Simulation summary

Compound & Space group & System & observed & Method & Remark & Result \\
\hline
SiO2 & C2 & - & - & PBE & - & shortest distance from Si to another atom 1.616 Å \\
manganese phosphorus trisulfide & C2/m, #12 & +2.25% strain along [010], no Poisson relaxation & unstrained MnPS3 (C2/m): band gap 3.0 eV & PBE0 & - & calculated smallest direct gap 3.788 eV \\
AgCuAl$_{4}$ & Cmmm, #65 & - & - & PET-OMat-S (machine-learned potential) & - & shear modulus (Hill average) 36.30 GPa; Young's modulus (Hill average) 94.28 GPa; Poisson's ratio (Hill average) 0.298; longitudinal speed of sound in a polycrystal 5.416 km/s; transverse speed of sound in a polycrystal 2.903 km/s; elastic Debye temperature 368.6 K \\
PtCo3SnS2 & R-3m & -1.6% uniaxial strain along [0001] & - & PET-OMat-S (machine-learned potential) & - & volume 15.0 Å³ per atom \\
rock-salt YbSe & Fm-3m & - & volume 22.67 Å³/atom (diffraction) & PET-OMat-S+D3(BJ) (machine-learned potential) & - & volume 21.7 Å³ per atom \\
HgSnS$_{2}$ & - & 2D sheet & - & HSE06 & doubtful & electron affinity 4.78 eV \\
hcp niobium & P6$_{3}$/mmc, #194 & - & Nb (Im-3m): volume 17.98 Å³/atom (diffraction) & MACE-MPA-0 (machine-learned potential) & - & volume 18.8 Å³ per atom \\
ordered AlP$_{0.5}$As$_{0.5}$ & R3m, #160 & - & - & SevenNet-l3i5 (machine-learned potential) & - & elastic constant C44 30.83 GPa; Poisson's ratio (Hill average) 0.301; Vickers hardness (empirical estimate) 5.380 GPa; longitudinal speed of sound in a polycrystal 6.438 km/s; transverse speed of sound in a polycrystal 3.438 km/s; elastic Debye temperature 408.0 K \\
ordered In$_{1.25}$Al$_{0.75}$NP & P3m1, #156 & ε$_{biax}$ = +1% in the (0001) plane & - & PBE & - & strain normal to the (0001) plane -0.626 % \\
manganese telluride & P6$_{3}$/mmc, #194 & - & ordered moment 4.62 μB (for Mn, at 2 K, by neutron diffraction, on a single crystal) & PBEsol & not the ground state & largest spin moment on one atom 3.490 μB \\
MoGeSi & Cmcm, #63 & ε$_{biax}$ = -1% in the (010) plane & - & PET-MAD-S 1.6 (machine-learned potential) & - & energy relative to the unstrained cell 3.831 meV/atom; mean in-plane stress, positive in tension -4.347 GPa \\
NbW3Se8 & Pmm2 & - & - & LDA & doubtful & density of states within about 0.4 eV of the Fermi level 0.271 states/eV per atom \\
ordered Ge$_{0.125}$Si$_{0.875}$C & R3m, #160 & - & - & PBE & - & mean electron effective mass 0.47 electron masses \\
Cu2ZnTiS4 & Pmn21 & - & - & PBEsol & - & lowest optical phonon at the zone centre (negative if imaginary) 52.30 cm⁻¹ \\
Ta$_{2}$VOs & Fm$\bar{3}$m, #225 & - & - & PBEsol & - & volume 15.4 Å³ per atom \\
Zr$_{5}$VC$_{4}$ & P$\bar{3}$m1, #164 & constrained to the Ti$_{5}$VC$_{4}$ lattice & - & PBEsol & - & mean distance to the nearest neighbour 2.111 Å; mean distance from the Zr site to its first shell of neighbours 2.155 Å \\
ordered Sn$_{0.25}$Ge$_{0.25}$Si$_{0.5}$O$_{2}$ & C2, #5 & - & - & r2SCAN+rVV10 & - & hole mass (harmonic mean over directions) 2.965 m_e \\
ordered CdSe$_{0.5}$Te$_{0.5}$ & P3m1, #156 & - & - & Stillinger-Weber (force field) & - & volume 30.7 Å³ per atom \\
t-selenium & - & +1% uniaxial deformation along [0001] & unstrained Se (trigonal, P3121): hole mass 1.4 m_e (density-of-states) & PBE+D3(BJ) & - & hole mass (harmonic mean over directions) 0.212 m_e; energy relative to the unstrained cell 0.525 meV/atom; uniaxial stress, positive in tension 0.673 GPa \\
ordered InP$_{0.75}$Sb$_{0.25}$ & Amm2, #38 & - & - & GFN1-xTB (tight binding) & without LO-TO splitting & highest zone-center phonon frequency 328 cm⁻¹ \\
ThRu$_{2}$Ga$_{2}$ & I4/mmm, #139 & - & - & PET-OMat-S (machine-learned potential) & - & bulk modulus 137 GPa \\
Nb$_{2}$TiCrN$_{4}$ & P2/m, #10 & - & - & PBE & - & volume 10.0 Å³ per atom \\
MoGaAs & I4mm, #107 & ε$_{biax}$ = +0.8% in the (110) plane & - & PET-OMAD-S (machine-learned potential) & - & volume 15.1 Å³ per atom \\
Cd$_{5}$ZnS$_{5}$Se & P2, #3 & - & - & LDA & - & hole mass (harmonic mean over directions) 0.251 m_e \\
TiNiSi & F$\bar{4}$3m, #216 & - & - & HSE06 & - & calculated band gap 1.06 eV \\
GaAlNP & R3m, #160 & at 2.5 GPa & - & r2SCAN & without LO-TO splitting & highest zone-center phonon frequency 570 cm⁻¹ \\
ordered Zr$_{0.5}$Ti$_{0.5}$O$_{2}$ & Cmmm, #65 & - & Zr0.5Ti0.5O2 (alloy, Pbcn): band gap 3.65 eV (diffuse reflectance at room temperature) & r2SCAN & - & calculated band gap 2.53 eV \\
Ag4CuNiIn2 & Pmm2 & - & - & r2SCAN & - & density of states within about 0.2 eV of the Fermi level 0.368 states/eV per atom \\
WReS$_{2}$Se$_{2}$ & P$\bar{6}$m2, #187 & ε$_{biax}$ = +0.8% in the (11$\bar{2}$0) plane & - & rev-vdW-DF2 & - & density of states within about 0.2 eV of the Fermi level 0.374 states/eV per atom \\
MgTe & F-43m & - & - & PBEsol & - & bulk modulus 36 GPa \\
GaNbCGe & P3m1, #156 & at 1.5 GPa & - & PBEsol & - & volume 15.9 Å³ per atom \\
molybdenum diselenide & - & 2D sheet & - & rev-vdW-DF2 & - & electron affinity 3.94 eV \\